First-principles data

We ran HSEsol on Mg2Zn2TeSe3 (C2) and found that its calculated smallest direct gap is 2.69 eV, its calculated band gap including spin-orbit coupling is 2.51 eV, its mass per unit volume is 4.42 g/cm³ and its decomposition energy ΔE$_{d}$ (compound minus competing phases) is 52 meV atom⁻¹. We ran hybrid DFT (HSE06) on Mg2Si5N8 (Cc) and found that its calculated smallest direct gap is 4.78 eV. We ran r2SCAN+U on RbBaMnO$_{4}$ (No. 62) and found that its calculated smallest direct gap is 2.15 eV. When ScInSe$_{2}$ (No. 166) is calculated with hybrid DFT (HSE06), the calculated smallest direct gap is 1.45 eV. We ran hybrid DFT (HSE06) on Mn2Cr3O12 (P21/c) and found that its calculated smallest direct gap is 2.35 eV. When Ba4N2Cl5 (Immm) is calculated with vdW-DF3-opt2, the calculated smallest direct gap is 0.46 eV. We ran hybrid DFT (HSE06) on Cd2TeSe (P-4m2) and found that its calculated smallest direct gap is 1.36 eV and its calculated band gap including spin-orbit coupling is 1.11 eV. We ran hybrid DFT (HSE06) on ScGa(BO$_{3}$)$_{2}$ (No. 148) and found that its calculated smallest direct gap is 6.68 eV, its mass per unit volume is 4.16 g/cm³ and its decomposition energy ΔE$_{d}$ (compound minus competing phases) is 3 meV atom⁻¹. We ran hybrid DFT (HSE06) on Dy2Sn2O7 (Fd-3m) (remark: 4f levels left out) and found that its calculated smallest direct gap is 4.54 eV. When SrSi$_{2}$O$_{5}$ (No. 64) is calculated with hybrid DFT (HSE06), the calculated smallest direct gap is 6.23 eV. When Sn$_{5}$Se$_{7}$ (No. 11) is calculated with hybrid DFT (HSE06), the calculated smallest direct gap is 0.78 eV. We ran HSE06+D3 on AgMg$_{2}$AlS$_{4}$ (No. 31) and found that its calculated smallest direct gap is 4.05 eV, its mass per unit volume is 3.04 g/cm³ and its decomposition energy ΔE$_{d}$ (compound minus competing phases) is 50 meV atom⁻¹. We ran hybrid DFT (HSE06) on Zn$_{2}$TaN$_{3}$ (No. 36) and found that its calculated smallest direct gap is 3.67 eV, its calculated band gap including spin-orbit coupling is 3.58 eV, its mass per unit volume is 7.71 g/cm³ and its decomposition energy ΔE$_{d}$ (compound minus competing phases) is -66 meV atom⁻¹. When Zn2TaN3 (alloy, P63mc) is measured, the band gap is 2.4 eV (film, UV-Vis absorption). We ran hybrid DFT (HSE06) on SrHBr (No. 129) and found that its calculated smallest direct gap is 4.79 eV. When KNa$_{2}$P (No. 59) is calculated with hybrid DFT (HSE06), the calculated smallest direct gap is 0.94 eV. We ran hybrid DFT (HSE06) on Li$_{2}$HfN$_{2}$ (No. 164) and found that its calculated smallest direct gap is 3.88 eV, its calculated band gap including spin-orbit coupling is 2.90 eV, its mass per unit volume is 7.43 g/cm³ and its decomposition energy ΔE$_{d}$ (compound minus competing phases) is -113 meV atom⁻¹. We ran DFT (r2SCAN) on SrAs$_{2}$O$_{6}$ (No. 162) and found that its calculated smallest direct gap is 4.60 eV. We ran DFT (r2SCAN) on ZrSi$_{2}$O$_{6}$ (No. 15) and found that its calculated smallest direct gap is 5.65 eV. When La$_{2}$Zr$_{2}$O$_{5}$Se$_{2}$ (No. 139) is calculated with DFT (r2SCAN), the calculated smallest direct gap is 2.25 eV. We ran hybrid DFT (HSE06) on TiGeO$_{4}$ (No. 113) and found that its calculated smallest direct gap is 3.30 eV, its calculated band gap including spin-orbit coupling is 3.30 eV, its mass per unit volume is 5.21 g/cm³ and its decomposition energy ΔE$_{d}$ (compound minus competing phases) is 57 meV atom⁻¹. We ran r2SCANh on InB3O6 (C2) and found that its calculated smallest direct gap is 5.43 eV, its calculated band gap including spin-orbit coupling is 5.12 eV, its mass per unit volume is 3.39 g/cm³ and its decomposition energy ΔE$_{d}$ (compound minus competing phases) is 42 meV atom⁻¹. We ran hybrid DFT (HSE06) on Zn$_{2}$SnGeP$_{4}$ (No. 82) and found that its calculated smallest direct gap is 2.06 eV. We ran hybrid DFT (HSE06) on Ag2CdSnSe3S (Cm) and found that its calculated smallest direct gap is 0.82 eV. We ran hybrid DFT (HSE06) on Ca$_{2}$La$_{2}$MgTi$_{3}$O$_{12}$ (No. 1) and found that its calculated smallest direct gap is 3.83 eV. We ran hybrid DFT (HSE06) on AgGaTeSe (No. 24) and found that its calculated smallest direct gap is 1.33 eV. We ran HSE06+D3 on InGaN$_{2}$ (No. 122) and found that its calculated smallest direct gap is 1.64 eV, its mass per unit volume is 6.81 g/cm³ and its decomposition energy ΔE$_{d}$ (compound minus competing phases) is 38 meV atom⁻¹. Experimentally, In0.5Ga0.5N (alloy, wurtzite, P63mc) has a band gap of 1.75 eV (film, 295 K, optical absorption). We ran HSE06+D3 on chalcopyrite CuAlTe$_{2}$ and found that its calculated smallest direct gap is 2.26 eV, its mass per unit volume is 5.46 g/cm³ and its decomposition energy ΔE$_{d}$ (compound minus competing phases) is -46 meV atom⁻¹. In the lab, it shows a band gap of 2.06 eV and a density of 5.5 g/cm³ (chalcopyrite). We ran hybrid DFT (HSE06) on LaMnSbO6 (Pna21) and found that its calculated smallest direct gap is 3.24 eV. When FeZrF6 (R-3) is calculated with hybrid DFT (HSE06), the calculated smallest direct gap is 3.85 eV and the calculated band gap including spin-orbit coupling is 3.84 eV. When Zn$_{2}$SnGeN$_{4}$ (No. 31) is calculated with hybrid DFT (HSE06), the calculated smallest direct gap is 1.98 eV, the calculated band gap including spin-orbit coupling is 1.98 eV, the mass per unit volume is 6.36 g/cm³ and the decomposition energy ΔE$_{d}$ (compound minus competing phases) is 25 meV atom⁻¹. We ran hybrid DFT (HSE06) on AgCd$_{2}$InS$_{4}$ (No. 31) and found that its calculated smallest direct gap is 1.89 eV. We ran hybrid DFT (HSE06) on Cs$_{2}$TiGe$_{3}$O$_{9}$ (No. 176) and found that its calculated smallest direct gap is 5.07 eV.